Calculated properties

Formula  Space group  System  Method  Remark  Result  measured
scandium vanadium oxide (ScVO4)  C2/m  -  evGW0@r2SCAN  -  computed band gap 4.61 eV  ScVO4 (I41/amd): optical gap = 3.49 eV (77 K, lowest band of the luminescence excitation spectrum)
ZrRuZn2  P4/mmm  -  r²SCAN  -  computed band gap 0.00 eV  -
ordered Ba0.5Sr0.5PtAs  P-3m1  -  GGA-PBEsol  -  lowest optical phonon at the zone centre (negative if imaginary) 50.57 cm⁻¹; resistivity from phonons at 300 K (in the basal plane) 46.26 μΩ cm; resistivity from phonons at 300 K (along c) 533.2 μΩ cm; electron-phonon coupling constant λ 1.045; electrons' mean free path at 300 K 2.325 nm  -
BaSrFe4P2As2  Amm2  -  TPSS  doubtful: it includes the strain energy of another functional's geometry  formation energy -0.65 eV/atom  -
zinc chromium fluoride (ZnCrF6)  R-3  -2.4% uniaxial strain along [0001]  mBJ  -  computed band gap 3.03 eV  -
HgZn4S2Se3  R3m  -  HISS  without LO-TO splitting  highest zone-center phonon frequency 340 cm-1  -
intermetallic SrCd2Ga2  I4/mmm  -  MACE-MPA-0 (machine-learned potential)  -  volume 24.3 Å³/atom  -
ordered Mg0.25Cd0.5Hg0.25O  R3m  -  LDA+U  -  computed band gap 0.00 eV  -
W2Al  I4/mcm  -  GGA-PBEsol  -  formation energy 0.20 eV/atom  -
wurtzite ZnTe  -  +3% biaxial strain in the (11-20) plane  HSE  -  computed band gap 1.76 eV  ZnTe (P63mc): band gap = 2.3 eV (nanostructure, micro-photoluminescence of single nanowires at room temperature)
BaMgAl3  I-4m2  +2% uniaxial strain along [100]  r²SCAN  -  density of states within about 0.2 eV of the Fermi level 0.357 states/eV per atom; energy relative to the unstrained cell 2.282 meV/atom; uniaxial stress, positive in tension 1.471 GPa  -
MgZnSn2As4  I-4  +2% biaxial strain in the (100) plane  r²SCAN  -  volume 26.9 Å³/atom  -
RhAsS  Pca21  -  PET-MAD-S 1.6 (machine-learned potential)  -  mean lattice thermal conductivity at 300 K 32.48 W/(m K); mean lattice thermal conductivity at 300 K with a single isotope of each element 32.56 W/(m K)  -
Ga5AlN6  Cmmm  -1% biaxial strain in the (001) plane  r²SCAN  without LO-TO splitting  highest zone-center phonon frequency 676 cm-1  -
LaYAuZn  F-43m  -  AM05  without LO-TO splitting  highest zone-center phonon frequency 142 cm-1  -
La2Ag4Zn3In  Amm2  -  PET-OMAD-S (machine-learned potential)  doubtful: it relaxed to a cell whose proportions differ from the given one's by over 8%  highest zone-centre vibration of the computed cell 215.2 cm⁻¹; energy of mixing from LaAg2Zn2 and LaAg2In2 in the I4/mmm structure -2.583 meV/atom  -